Compound	Space group	Case	Method	Result	observed
w-boron nitride	No. 186	biaxially strained by -1.6% in the (11$\bar{2}$0) plane	GFN1-xTB (tight binding)	mean atomic volume 5.7 Å3/atom	unstrained BN (F-43m): volume 5.91 Å³/atom (diffraction)
zinc-blende AlAs	F-43m	-3% uniaxial strain along [111]	GFN1-xTB (tight binding)	mean atomic volume 21.4 Å3/atom	unstrained AlAs (F-43m): volume 22.67 Å³/atom (diffraction)
GaAl$_2$PSb$_2$	No. 8	-	DFT (PBEsol)	calculated density 4.271 g/cm3; mean distance to the closest neighbouring atom 2.467 Å; unit cell dimension a 13.86 Å; cell parameter along the b axis 4.180 Å; c-axis lattice parameter 5.906 Å; lattice parameter β (conventional cell) 115.2 °	-
cristobalite-type boron arsenate	No. 82	biaxially strained by +1.5% in the (001) plane	DFT (r2SCAN)	strain perpendicular to the (001) plane -1.231 %	-